{"formula": "Ag₃La₃Mg₂", "sg": "P6₃/mcm", "xc": "r2SCAN", "cell volume per atom [Å³ per atom]": 26.6}
{"formula": "O₆PbPuY", "sg": "P-31c", "xc": "r2SCAN+U", "cell volume per atom [Å³ per atom]": 16.1}
{"formula": "GaNpO", "sg": "Pmmn", "xc": "r2SCAN", "cell volume per atom [Å³ per atom]": 17.7}
{"formula": "Ag₂Al", "sg": "Cm", "xc": "r2SCAN", "cell volume per atom [Å³ per atom]": 16.6}
{"formula": "As₄K₄Sr₂Ti", "sg": "Cc", "xc": "r2SCAN+rVV10", "cell volume per atom [Å³ per atom]": 31.6}
{"formula": "GeNi₉Ta₂", "sg": "P4/mmm", "xc": "r2SCAN", "cell volume per atom [Å³ per atom]": 11.7}
{"formula": "TaCo2Ni", "sg": "R-3m", "xc": "r2SCAN", "cell volume per atom [Å³ per atom]": 11.8}
{"formula": "Hf4MnPd", "sg": "P4/mmm", "xc": "r2SCAN", "cell volume per atom [Å³ per atom]": 19.6}
{"formula": "Cu₃F₁₂Li₄Sr", "sg": "Im-3", "xc": "r2SCAN", "cell volume per atom [Å³ per atom]": 10.2}
{"formula": "AsCuLi₂O₄", "sg": "Pmn2₁", "xc": "r2SCAN", "cell volume per atom [Å³ per atom]": 10.9}
{"formula": "C₂GaSbZr₄", "sg": "P-6m2", "xc": "r2SCAN", "cell volume per atom [Å³ per atom]": 17.5}
{"formula": "Ta₃Ti₂W", "sg": "P-1", "xc": "r2SCAN", "cell volume per atom [Å³ per atom]": 17.3}
{"formula": "MgRh₂Ti", "sg": "P4/mmm", "xc": "r2SCAN", "cell volume per atom [Å³ per atom]": 14.7}
{"formula": "Li₂PaS₃", "sg": "C2/m", "xc": "r2SCAN", "cell volume per atom [Å³ per atom]": 20.6}
{"formula": "Ge₂Li₃PaSe₆", "sg": "C2/m", "xc": "r2SCAN", "cell volume per atom [Å³ per atom]": 22.4}
{"formula": "C₉H₉CuNO₂S", "sg": "P-1", "xc": "r2SCAN+rVV10", "cell volume per atom [Å³ per atom]": 9.6, "measured": "volume = 9.96 Å³/atom (120 K, diffraction)"}
{"formula": "In₆LaPt", "sg": "P4/mmm", "xc": "r2SCAN", "cell volume per atom [Å³ per atom]": 25.2}
{"formula": "F₉K₃Mg₂Pd", "sg": "P-3m1", "xc": "r2SCAN", "cell volume per atom [Å³ per atom]": 13.6}
{"formula": "CaCu₄Ga₂Y₂", "sg": "C2/m", "xc": "r2SCAN", "cell volume per atom [Å³ per atom]": 19.1}
{"formula": "Na2CuAuF8", "sg": "P-1", "xc": "r2SCAN", "cell volume per atom [Å³ per atom]": 13.8}
{"formula": "InIr₂Sr₆", "sg": "Immm", "xc": "r2SCAN", "cell volume per atom [Å³ per atom]": 34.1}
{"formula": "Ag₃RhSn₄Sr₂", "sg": "P-4m2", "xc": "r2SCAN", "cell volume per atom [Å³ per atom]": 24.7}
{"formula": "Cu₂La₃Pt₇", "sg": "R-3m", "xc": "r2SCAN", "cell volume per atom [Å³ per atom]": 18.7}
{"formula": "AgBr₆Mo", "sg": "R-3", "xc": "r2SCAN+U+rVV10", "cell volume per atom [Å³ per atom]": 26.7}